Computed values

Cu2BC2 (I4/mmm)
functional: GGA-PBEsol
calculated band gap: 0.00 eV

Mo6PbS8 (R-3), +1.2% biaxial strain in the (0001) plane
functional: GGA-PBEsol
remark: doubtful
density of states within about 0.4 eV of the Fermi level: 0.490 states/eV per atom

10H-silicon carbide (P3m1), at a pressure of 10 GPa
functional: PBE0@PBE
calculated band gap: 3.59 eV
experiment: SiC (phase not stated) at ambient pressure: band gap = 3.3 eV

germanium selenide, sheet, in-plane εxx = εyy = +0.5%
functional: DFT-LDA
energy relative to the unstrained cell: 0.424 meV/atom
mean in-plane stress, positive in tension: 0.253 N/m

hexagonal tin carbide (P63mc)
functional: HSE06@PBE
calculated band gap: 1.63 eV

tetragonal lithium aluminum hydride (I41/a), ε_[001] = -1%, uniaxial
functional: GGA-PBEsol
mean transverse strain: 0.130 %

trigonal ordered Ge0.4Si0.6C (P3m1)
functional: PET-OMat-S (machine-learned potential)
volume: 11.1 Å³ per atom

monoclinic InLiSe (C2/m)
functional: PBE+D3
remark: doubtful: it includes the strain energy of another functional's geometry
energy of formation: -0.56 eV per atom

2H-copper gallium oxide (P63/mmc)
functional: r²SCAN
calculated smallest direct gap: 2.193 eV
experiment: CuGaO2 (Pna21): band gap = 1.47 eV (powder, diffuse reflectance absorption edge)

orthorhombic MnPtPdNi5 (Pmmm)
functional: DFT-LDA
density of states within about 0.2 eV of the Fermi level: 1.585 states/eV per atom
spin polarisation near the Fermi level: -33.28 %
largest spin moment on one atom: 3.108 μB

In3AlGa2P6 (P31m), +1% biaxial strain in the (0001) plane
functional: GFN1-xTB (tight binding)
energy relative to the unstrained cell: 2.038 meV/atom
mean in-plane stress, positive in tension: 1.353 GPa

CrCoB8 (C2/m)
functional: PET-OMat-S (machine-learned potential)
lowest optical phonon at the zone centre (negative if imaginary): 206.3 cm⁻¹

cubic Zn4ReGa (F-43m)
functional: AM05
volume: 13.8 Å³ per atom

NbMoS3Se, sheet
functional: rev-vdW-DF2
density of states within about 0.2 eV of the Fermi level: 0.477 states/eV per atom

orthorhombic K2YV5O15 (Cmmm)
functional: r²SCAN
largest spin moment on one atom: 0.000 μB

orthorhombic SnAl2 (Immm), +1.6% (010) biaxial strain
functional: PET-OMAD-S (machine-learned potential)
energy relative to the unstrained cell: 2.416 meV/atom
mean in-plane stress, positive in tension: 1.149 GPa